Simulation summary

crystal  symmetry  system  theory  computed band gap [eV]  experiment
SrYAgS3  C2/m  -  HSE06 hybrid DFT  1.79  -
CaSnN2  P6_3/mmc  -  r2SCAN meta-GGA  2.06  CaSnN2 (R-3m): band gap 2.3 eV (UV-vis diffuse reflectance)
trigonal sodium lithium mercury sulfide (NaLiHgS$_2$)  P3m1, #156  -  evGW0  2.18  -
orthorhombic lutetium magnesium fluoride (LuMgF$_5$)  P2$_1$2$_1$2$_1$, #19  -  HSE06 hybrid DFT  9.17  -
rhombohedral Cs$_2$Hf(BO$_3$)$_2$  R-3m, #166  -  HSE06 hybrid DFT  5.71  -
monoclinic Li$_5$AsO$_5$  C2/m, #12  -  DD-r²SCANH with spin-orbit coupling  6.48  -
rhombohedral Li-Mg-Al-Sn compound Li$_5$MgAlSn  R3m, #160  spin polarization neglected  r2SCAN meta-GGA  0.00  -
triclinic ordered GaI$_{0.5}$Br$_{0.5}$  P-1, #2  -  G0W0 with spin-orbit coupling  1.59  -
orthorhombic ZnSbAs  I2$_1$2$_1$2$_1$, #24  -  HSE06 hybrid DFT  0.32  -
orthorhombic Cs$_2$SiAs$_2$  Ibam, #72  -  GW (G0W0 from r²SCAN)  2.26  -
hexagonal Th-Pt-Cd compound Th$_3$PtCd$_5$  P-62m, #189  -  DFT (PBEsol)  0.00  -
monoclinic lithium magnesium cadmium phosphide (LiMgCd$_3$P$_3$)  Cm, #8  -  r²SCANh  1.38  -
tetragonal Li-Al-Sn compound Li$_6$AlSn  P4/mmm, #123  -  r2SCAN meta-GGA  0.00  -
monoclinic Ba$_2$P$_2$Se$_6$  P2$_1$/c, #14  -  HSE06 hybrid DFT  3.13  -
h-BN  -  -  HSE06 hybrid DFT  5.49  band gap 5.8 eV (hexagonal, direct)
orthorhombic AgSCN  -  -  r2SCAN meta-GGA  2.74  AgSCN (C2/c): band gap 3.4 eV (powder, nanostructure, diffuse reflectance)